First-principles data

Within DFT-PBEsol, SrSnZr2O6 (space group P4/mmm, #123) is found to have a cell parameter a of 4.131 angstrom, a unit cell dimension c of 8.268 angstrom, a density ρ of 5.706 g/cc and an avg. NN distance rNN of 2.234 angstrom. Within MACE-MPA-0 (machine-learned potential), Sr2TiGeO6 (space group Fm-3m, #225) (remark: without LO-TO splitting) is found to have a highest-frequency Γ mode without LO–TO splitting of 765 cm^-1. Within PBE0@PBE, SnMgO2 (space group P4mm) (at 2 GPa) is found to have a calculated energy gap of 2.7 eV. Within DFT-PBEsol, CoRuSi2 (space group P4mm, #99) (external pressure of 3 GPa) is found to have a mean atomic volume of 12 Å^3/atom. Within DFT-PBEsol, SrPbRu2O6 (space group I-42m, #121) is found to have a mean atomic volume of 12 Å^3/atom. Within CHGNet 0.3.0 (machine-learned potential), InGa2ScN4 (space group P3m1, #156) (+1% [0001] uniaxial strain, lateral dimensions fixed) is found to have an energy difference ΔE with respect to the unstrained lattice of 0.948 meV per atom and a σ_uniaxial (tensile > 0) of 2.243 GPa. Within DFT-r2SCAN, NaAuBr2 (space group R-3m, #166) is found to have a ΔHf of -0.9 eV atom⁻¹. Within PET-OMAD-S (machine-learned potential), LaRu2Si2 (space group I4/mmm, #139) is found to have a mean atomic volume of 17 Å^3/atom. Within revPBE, LuInSn (space group Imma) (on the lattice of LuAlSn) is found to have a near-Fermi-level density of states (DOS, window half-width ≈ 0.2 eV) of 0.431 states/eV per atom. Mg2SSe (space group P-4m2) was studied in RPBE, where its Voigt–Reuss–Hill shear modulus equals 19.62 GPa, its E_Hill equals 51.72 GPa, its C11 equals 79.75 GPa, its C12 equals 23.98 GPa and its C13 equals 39.41 GPa. Within DFT-PBEsol, Ge7Si5 (space group Cm, #8) (ε_biax = -2.4% in the (001) plane) is found to have a mean atomic volume of 21 Å^3/atom. WMoN2 (space group P3m1, #156) was studied in PET-MAD-S 1.6 (machine-learned potential), where its B0 equals 242 GPa. Within DFT-r2SCAN, In2Ga3AlP6 (space group P3m1, #156) is found to have a ΔHf of -0.5 eV atom⁻¹. LiNbO3-type MnSnO3 was studied in DFT (LDA) (remark: doubtful: it includes the strain energy of another functional's geometry), where its ΔHf equals -1.7 eV atom⁻¹. Within SevenNet-0 (machine-learned potential), Nb2GeO6 (space group P-3m1) is found to have a Voigt–Reuss–Hill shear modulus of 79.66 GPa, an E_Hill of 205.3 GPa, a C11 of 271.9 GPa, a C12 of 112.9 GPa, a C13 of 115.2 GPa and a C33 of 232.3 GPa. GeSi3 (space group P-4m2) was studied in DFT-PBEsol, where its mean atomic volume equals 21 Å^3/atom. Within BLYP, L12 Pt3Ni (space group Pm-3m, #221) (remark: doubtful) is found to have a magnetization M of 0.3 μB per atom. InGa5P6 (space group Cm, #8) (ε_biax = +1.5% in the (001) plane) was studied in DFT-PBE, where its distance from P to its farthest first-shell neighbor equals 2.558 angstrom and its ε⊥ (normal to the (001) plane) equals -1.206 %. SrHfSb6 (space group Cm, #8) (external pressure of 6 GPa) was studied in DFT-PBEsol, where its near-Fermi-level density of states (DOS, window half-width ≈ 0.2 eV) equals 0.451 states/eV per atom. Within DFT-PBEsol, BaCaW2O8 (space group I-4, #82) (remark: doubtful) is found to have a shortest W–X distance (X in the first shell) of 1.783 angstrom. Zn3S2Se (space group C222, #21) (ε_[010] = -1.2%, uniaxial) was studied in GLLB-SC, where its calculated energy gap equals 1.9 eV. In2GaP2Sb (space group P3m1, #156) was studied in PET-MAD-S 1.6 (machine-learned potential), where its ΔHf equals -0.3 eV atom⁻¹. Hf3S4Se2 (space group P-3m1, #164) (ε_biax = +1% in the (0001) plane) was studied in PBE+D3(BJ), where its mean atomic volume equals 23 Å^3/atom. Ag2Cu3AuSn2 (space group Pm, #6) (under biaxial strain of +1% in the (001) plane, other dimensions fixed) was studied in DFT (LDA), where its near-Fermi-level density of states (DOS, window half-width ≈ 0.2 eV) equals 0.275 states/eV per atom, its energy difference ΔE with respect to the unstrained lattice equals 2.510 meV per atom and its ⟨σ∥⟩ (tension positive) equals 2.686 GPa. ReSSe (space group R3m, #160) (at the lattice parameters of HfSSe) was studied in rev-vdW-DF2, where its near-Fermi-level density of states (DOS, window half-width ≈ 0.2 eV) equals 0.553 states/eV per atom, its average Fermi velocity equals 3.417 10⁵ m/s, its Voigt–Reuss–Hill shear modulus equals 10.05 GPa, its E_Hill equals 25.74 GPa, its C11 equals 102.0 GPa and its C12 equals 75.77 GPa. Cs2HfS3 (space group P21/m, #11) was studied in DFT-PBEsol, where its cell parameter a equals 8.268 angstrom, its cell length b equals 3.852 angstrom, its unit cell dimension c equals 10.81 angstrom, its density ρ equals 5.252 g/cc, its avg. NN distance rNN equals 2.757 angstrom and its angle β between the conventional lattice vectors a and c equals 97.08 °. Within SevenNet-0 (machine-learned potential), Rb2PbSnF6 (space group P4/mmm, #123) is found to have a mean atomic volume of 22 Å^3/atom. Ru2FeV (space group Fm-3m) (on the lattice of Ru2FeSn) was studied in PET-OMat-S (machine-learned potential), where its B0 equals 162 GPa. A two-dimensional (2D) nanosheet of CuAlTe2 (uniaxial strain εyy = +1.5%, y in-plane and ⊥ shortest lattice vector) was studied in optB88-vdW, where its energy difference ΔE with respect to the unstrained lattice equals 1.202 meV per atom and its uniaxial stress (tension positive) equals 0.750 N/m. Within DFT-r2SCAN, K2Br3 (space group R-3c, #167) (remark: doubtful: it includes the strain energy of another functional's geometry) is found to have a ΔHf of -1.5 eV atom⁻¹. Within DFT-PBEsol, CdSeO3 (space group Pnma, #62) is found to have a density ρ of 6.764 g/cc, an avg. NN distance rNN of 2.078 angstrom, a cell parameter a of 5.549 angstrom, a cell length b of 7.833 angstrom, a unit cell dimension c of 5.408 angstrom and a Se-site bond length averaged over the 6 nearest neighbours of 2.045 angstrom. Experiment gives it a = 6.277, b = 8.085, c = 5.294 Å (298 K, diffraction, on the paper's own axes). Ge3C5 (space group Cm, #8) (external pressure of 1.5 GPa) was studied in optB88-vdW, where its mean atomic volume equals 13 Å^3/atom.